Calculated properties

| compound | space group | theory | bulk modulus K [GPa] | experimental value |
|---|---|---|---|---|
| LiBrF4 | I-4 | DFT-r2SCAN | 13 | - |
| Cu2ZnSnSe2S2 | Cmm2 | DFT-PBEsol | 73 | - |
| Ba3SrLi3AgAs4 | Cm | PET-MAD-S 1.6 (machine-learned potential) | 42 | - |
| Ba2SnGe | Amm2 | HSEsol | 34 | - |
| CoNiSn4 | R-3m | DFT-PBEsol | 102 | - |
| low cristobalite (silicon dioxide) | - | PET-OMAD-S (machine-learned potential) | 12 | bulk modulus 16.4 GPa (Hill average of Brillouin-scattering elastic constants) |
| KPN2 | Fd-3m | DFT-PBEsol | 176 | - |
| Fr2BaPbF6 | R3 | DFT-PBEsol | 36 | - |